How well do first-principles methods describe KAg2SbS3 (P-1)?

Volume. In the lab it is 24.70 Å³/atom (293 K, diffraction). Calculations give 22.65 Å³/atom with LDA, 24.65 Å³/atom with AM05, 23.95 Å³/atom with PBEsol, 25.98 Å³/atom with PBE, 24.89 Å³/atom with optB88-vdW, 25.61 Å³/atom with HSE06, 24.47 Å³/atom with r2SCAN+D4, 24.25 Å³/atom with r2SCAN+rVV10, 23.42 Å³/atom with revPBE+D3, 25.25 Å³/atom with rVV10, 24.81 Å³/atom with SCAN, 25.13 Å³/atom with r2SCANh, 25.09 Å³/atom with r²SCAN and 25.66 Å³/atom with PBE0.